Computed values

Ta2WC3 (No. 164) by PET-OMat-S (machine-learned potential) => Voigt–Reuss–Hill shear modulus 169.2 GPa, E_VRH 435.3 GPa, stiffness matrix element C11 554.1 GPa, stiffness matrix element C12 210.9 GPa, stiffness matrix element C13 259.2 GPa, stiffness matrix element C33 490.2 GPa
2H-CuScO2 by PBEsol => average electron effective mass 0.99 m0
BiSbAs2O10 (P-1), -1% biaxial strain in the (100) plane by WC => E_strain 0.957 meV atom⁻¹, avg. in-plane stress (+ = tension) -1.093 GPa
BaSnBr4 (No. 129), using the PbSnBr4 cell parameters by LDA => directionally averaged hole effective mass (harmonic mean) 0.938 m0
W2Mo2S3Se5 (No. 156), under biaxial strain of -0.8% in the (0001) plane by PBE+D3(BJ) => strain along the (0001) plane normal 0.288 %
ZnAl2SiO6 (No. 164), 4.5 GPa by LDA => directionally averaged hole effective mass (harmonic mean) 1.361 m0
Co4HfZrSi4 (No. 123), uniaxial [110] strain of +1.2% by LDA => near-Fermi-level density of states (DOS, window half-width ≈ 0.2 eV) 0.573 states/eV per atom
In2PN (No. 115) by PBE => V/N 20.8 Å3/atom
Hg3S2Se (No. 156) by PW91 (remark: doubtful) => Voigt–Reuss–Hill shear modulus 14.19 GPa, E_VRH 38.72 GPa, stiffness matrix element C11 71.55 GPa, stiffness matrix element C12 38.08 GPa, stiffness matrix element C13 32.86 GPa, stiffness matrix element C33 79.18 GPa
Mo2S2SeTe (No. 156) by LDA => V/N 19.0 Å3/atom
Y3ScCu4 (No. 229) by PET-OMat-S (machine-learned potential) => E_form -0.24 eV per atom
Rb3Cl2Br (No. 187) by PBE => stiffness matrix element C33 29.62 GPa, stiffness matrix element C44 6.79 GPa
RbMnBi (No. 129) by r²SCAN => maximum site-projected spin moment 4.296 μ_B; vs expt.: ordered moment 4.24 μB (for Mn, at 4.2 K, by neutron diffraction, on a powder)
YInN2 (No. 123) by PBEsol => frequency of the lowest Γ-point optical mode (negative values denote imaginary frequencies) 115.1 cm⁻¹
ordered InP0.5Sb0.5 (No. 156), under biaxial strain of +0.5% in the (0001) plane by LDA => lattice parameter a 4.351 Å, lattice constant c 7.141 Å, crystallographic density Dx 5.422 g/cm3, mean nearest-neighbour distance 2.605 Å, shortest bond length from Sb to its first coordination sphere 2.735 Å, longest Sb–neighbour distance in the first coordination sphere 2.799 Å
NbMoRu2 (No. 123), under biaxial strain of -0.75% in the (100) plane by PBEsol (remark: without LO-TO splitting) => ω_max(Γ) 212 cm⁻¹